First-principles data

* ordered BaRu2GeAs0.5P0.5 (space group Amm2): r2SCAN mean atomic volume 20.9 Å3/atom
* PtPdCa2H8 (space group C2/m): HSE12+SOC mean atomic volume 10.9 Å3/atom
* MAX-phase Ti2CGe, +1% biaxial strain in the (10-10) plane: HSE06 mean atomic volume 13.3 Å3/atom
* NaLiSrBr4 (space group Cm), at 3 GPa: HSE06 mean atomic volume 27.3 Å3/atom
* calcite-type CdCO3, at 4.5 GPa: LDA mean atomic volume 10.5 Å3/atom; vs measured: CdCO3 (R-3c) at ambient pressure: volume 11.39 Å³/atom (diffraction)
* AlLaLi2O4 (space group I-42m), +1.6% biaxial strain in the (110) plane: optB88-vdW mean atomic volume 11.7 Å3/atom
* Ca2O2BrCl2 (space group C2/m): LDA mean atomic volume 20.0 Å3/atom
* MoP (space group P-6m2): HSE06 mean atomic volume 14.1 Å3/atom; vs measured: volume 14.35 Å³/atom (diffraction)
* zinc-blende GaAs (space group F-43m): bond-order (force field) mean atomic volume 22.7 Å3/atom; vs measured: volume 22.59 Å³/atom (diffraction)
* InBSb2 (space group P-4m2), -0.8% uniaxial strain along [001]: r2SCAN mean atomic volume 25.8 Å3/atom
* SnBaF6 (space group R-3m): r2SCAN mean atomic volume 15.1 Å3/atom
* PdPt2Bi2 (space group R-3m), +1% biaxial strain in the (0001) plane: LDA mean atomic volume 20.7 Å3/atom
* CaSr2Se3 (space group P-3m1): SCAN mean atomic volume 29.2 Å3/atom
* SnInF5 (space group Immm), -0.75% biaxial strain in the (001) plane: BEEF-vdW mean atomic volume 21.8 Å3/atom
* SnCdK2S4 (space group C2), +0.8% uniaxial strain along [010]: AM05 mean atomic volume 29.3 Å3/atom
* Ga3AsSb2 (space group P3m1), at 2 GPa: r2SCAN+SOC mean atomic volume 26.0 Å3/atom